DFT results

Q: What does DFT-r2SCAN give for cubic Pt<sub>3</sub>Zn<sub>3</sub>Sn<sub>4</sub> (Im-3m)?
A: The density is 10.55 g/cm³, the energy above competing phases is 93 meV/atom, the cohesive energy is 3.82 eV/atom and the states at Fermi level is 0.21 per eV per atom.

Q: What does DD-RSH-CAM with spin-orbit coupling give for cubic GeAsH (P2<sub>1</sub>3)?
A: The theoretical excess of the least direct gap over the band gap by DD-RSH-CAM is 0.40 eV.

Task: estimate the r2SCAN+rVV10 result for trigonal NbNS (P3m1).
Answer: net moment 0.00 μB per atom

Q: What does DFT-r2SCAN give for hexagonal CaZnSb (P-6m2)?
A: The energy of formation is -0.74 eV per atom.

Q: What does a fit to the RPA's screening (on r2SCAN's bands) give for rhombohedral NaPF<sub>6</sub> (sodium hexafluorophosphate) (R3)?
A: The inverse range of the screening is 1.49 Å⁻¹.

Task: estimate the DFT-r2SCAN result for URb2F6 (#63).
Answer: largest atomic moment 1.66 μB, magnetisation 0.00 T and lead of parallel spins over the best other order -1 meV per magnetic atom

Q: What does DFT-HSE06 give for tetragonal KGe<sub>2</sub>Cl<sub>5</sub> (I4/mcm)?
A: The theoretical least direct gap is 3.62 eV.

Task: estimate the DFT-PBEsol result for hexagonal NbRuAs (P-62m).
Answer: volume 15.1 Å³ per atom

Task: estimate the r2SCAN+rVV10 result for triclinic KNaB<sub>2</sub>S<sub>4</sub> (P-1).
Answer: theoretical least direct gap 3.50 eV

Task: estimate the r2SCAN+U result for tetragonal SrCrSi<sub>2</sub>O<sub>6</sub> (P4/m).
Answer: net moment 0.00 μB per atom

Task: estimate the r2SCAN+rVV10 result for monoclinic Cu<sub>2</sub>HgS<sub>2</sub> (C2/m).
Answer: energy of formation -0.19 eV per atom

Task: estimate the DFT-r2SCAN result for InIr3S6 (Pc).
Answer: bulk modulus 151 GPa

Task: estimate the DFT-HSE06 result for orthorhombic Pt<sub>3</sub>As<sub>2</sub>P<sub>4</sub> (Pbca).
Answer: theoretical least direct gap 1.49 eV and theoretical band gap with spin-orbit coupling 1.23 eV

Q: What does DFT-r2SCAN give for tetragonal KCuAlF<sub>6</sub> (P4mm)?
A: The net moment is 0.00 μB per atom.

Q: What does DFT-PBE give for cubic ScGe (scandium monogermanide) (Pm-3m)?
A: The volume is 19.5 Å³ per atom.

Task: estimate the DFT-r2SCAN result for Ta2BTe2 (R-3m).
Answer: density 9.79 g/cm³, energy above competing phases 149 meV/atom, cohesive energy 5.79 eV/atom and states at Fermi level 0.62 per eV per atom

Task: estimate the DFT-HSE06 result for orthorhombic KFe<sub>2</sub>AsS<sub>2</sub> (Cmcm).
Answer: theoretical least direct gap 1.52 eV

Q: What does DFT-HSE06 give for CrO3 (C2/m)?
A: The theoretical least direct gap is 2.64 eV.
Experiment gives CrO3 (Ama2) an optical gap of 2.0 eV (crystalline).

Task: estimate the DFT-PBE result for kesterite copper zinc silicon selenide.
Answer: energy of formation -0.40 eV per atom

Q: What does DFT-r2SCAN give for orthorhombic HfPdGa (Pnma)?
A: The net moment is 0.00 μB per atom.

Task: estimate the DFT-r2SCAN result for rhombohedral NaFe<sub>4</sub>ScO<sub>8</sub> (R3m).
Answer: net moment 0.00 μB per atom

Task: estimate the r2SCAN+rVV10 result for rhombohedral KTl(CO<sub>3</sub>)<sub>2</sub> (R-3).
Answer: bulk modulus 54 GPa

Task: estimate the DFT-r2SCAN result for cubic CaCu<sub>3</sub>Pt<sub>4</sub>O<sub>12</sub> (Im-3).
Answer: density 9.46 g/cm³

Q: What does DFT-HSE06 give for monoclinic SiHF<sub>3</sub> (trifluorosilane) (C2/m)?
A: The theoretical least direct gap is 9.97 eV.

Q: What does HSEsol give for LiCd2InSe4 (Cm)?
A: The net moment is 0.00 μB per atom.

Q: What does DFT-r2SCAN give for WNiP (P-62m)?
A: The shear modulus is 92 GPa and the Young's modulus is 248 GPa.

Q: What does DFT-r2SCAN give for sphalerite-type cadmium selenide?
A: The volume is 28.8 Å³ per atom.
In the lab, CdSe (P63mc) shows a volume of 28.05 Å³/atom (diffraction).

Q: What does DFT-r2SCAN give for La7As2Se6 (Fm-3m)?
A: The volume is 30.7 Å³ per atom.

Task: estimate the r2SCAN+rVV10 result for monoclinic Fe<sub>2</sub>OCl<sub>4</sub> (C2/m).
Answer: density 2.50 g/cm³, energy above competing phases 91 meV/atom and cohesive energy 3.76 eV/atom

Q: What does r2SCAN+rVV10 give for K2Tl3I5 (C2/m)?
A: The energy of formation is -1.05 eV per atom.

Q: What does DFT-r2SCAN give for triclinic Ba<sub>2</sub>SrSi<sub>3</sub>O<sub>9</sub> (P-1)?
A: The theoretical least direct gap is 5.19 eV.

Task: estimate the r2SCAN+rVV10 result for hexagonal SnSe (tin selenide) (P6<sub>3</sub>mc).
Answer: density 5.70 g/cm³, energy above competing phases 56 meV/atom and cohesive energy 3.51 eV/atom
Experiment gives SnSe (Pnma) a density of 6.2 g/cm³ and a cohesive energy of 619 kJ/mol (heats of formation).